* InAlP2 in P3m1, on the lattice of InAlAs2: GW (G₀W₀@PBEsol) calculated band gap 1.55 eV; vs measured: In0.5Al0.5P (zincblende random alloy, F-43m): smallest direct gap = 2.6 eV (film, low-temperature optical absorption)
* hexagonal disodium selenide in P63/mmc, lattice fixed to that of Na2S: HSE06@PBE calculated smallest direct gap 2.351 eV
* trigonal In2AlGaSSe3 in P3m1, +1.6% [1-100] uniaxial strain, lateral dimensions fixed: PBE+D3(BJ) calculated band gap 0.52 eV
* orthorhombic lead zirconium oxide in Amm2: GLLB-SC hole mass (harmonic mean over directions) 0.734 m_e
* monoclinic hafnium titanium oxide (HfTi3O8) in P2/m, biaxially strained by -1.5% in the (001) plane: GGA-PBEsol volume 10.7 Å³/atom
* spinel LiTi2O4 in Fd-3m, biaxially strained by +1.5% in the (001) plane: GGA-PBEsol volume 10.7 Å³/atom; vs measured: unstrained LiTi2O4 (Fd-3m): volume = 10.55 Å³/atom (diffraction)
* ZrHf3Si4 in Pmmm: PET-MAD-S 1.6 (machine-learned potential) lowest optical phonon at the zone centre (negative if imaginary) -64.71 cm⁻¹
* trigonal CuFeOS in P3m1, lattice fixed to that of CuFeOSe: GGA-PBE mean distance to the nearest neighbour 2.134 Å, mean distance from the S site to its 4 nearest neighbours 2.275 Å
* wurtzite AlP in P63mc: GGA-PBEsol volume 20.4 Å³/atom
* tetragonal Y-Sc-Pb compound YScPb in I4/mmm, biaxially strained by -0.75% in the (001) plane: PET-OMAD-S (machine-learned potential) volume 26.1 Å³/atom
* orthorhombic Lu-Ga-Sn compound LuGaSn in Imma, pressure: 1.5 GPa: GGA-PBE density of states within about 0.2 eV of the Fermi level 0.501 states/eV per atom
* orthorhombic beryllium zinc selenide (BeZn2Se3) in Immm: MACE-MPA-0 (machine-learned potential) bulk modulus 75 GPa
* orthorhombic hafnium zirconium titanium oxide (HfZr2TiO8) in Cmmm: GGA-PBE (remark: doubtful) static permittivity 120.6
* Li2CdSiO4 in C2221, +0.5% uniaxial strain along [001]: GGA-PBE energy relative to the unstrained cell 0.056 meV/atom, uniaxial stress, positive in tension 0.416 GPa
* WSSe in P3m1: PBE+D3(BJ) lattice constant a 3.215 Å, lattice constant c 24.92 Å, density 8.779 g/cm³, mean distance to the nearest neighbour 2.462 Å, shortest distance from W to its first shell of neighbours 2.412 Å, longest distance from W to its first shell of neighbours 2.532 Å
* chromium gallium carbide MAX phase, -3% uniaxial deformation along [1-100]: MACE-MPA-0 (machine-learned potential) energy relative to the unstrained cell 8.533 meV/atom, uniaxial stress, positive in tension -8.063 GPa
* orthorhombic scandium orthoniobate in Cmmm, -0.75% uniaxial deformation along [100]: MACE-MPA-0 (machine-learned potential) lowest optical phonon at the zone centre (negative if imaginary) -151.0 cm⁻¹
* NaVO2 in C2/m, +2.4% biaxial strain in the (100) plane: r2SCAN+rVV10 volume 10.5 Å³/atom
* orthorhombic niobium hafnium silicide (NbHf7Si8) in Pmmm: r²SCAN volume 17.3 Å³/atom
* rhombohedral bismuth iron oxide in R3c, biaxially strained by +3.6% in the (0001) plane: MACE-MPA-0 (machine-learned potential) volume 13.8 Å³/atom; vs measured: unstrained BiFeO3 (R3c): volume = 12.40 Å³/atom (10 K, diffraction)
* bcc cobalt metal: GGA-PBEsol net moment 1.72 μB/atom; vs measured: saturation moment per atom = 1.41 μB (bcc)
* rhombohedral strontium lanthanum tantalum oxide (Sr2LaTaO6) in R-3: GGA-PBEsol energy of formation -3.19 eV/atom
* orthorhombic copper bismuth chloride (CuBiCl4) in Cmmm: GGA-PBE density 4.235 g/cm³, mean distance to the nearest neighbour 2.619 Å, lattice constant a 8.630 Å, mean distance from the Cl site to its first shell of neighbours 2.619 Å
* trigonal Ge5Sn3 in P3m1, -1.2% uniaxial deformation along [0001]: GFN1-xTB (tight binding) energy relative to the unstrained cell 1.102 meV/atom, uniaxial stress, positive in tension -1.085 GPa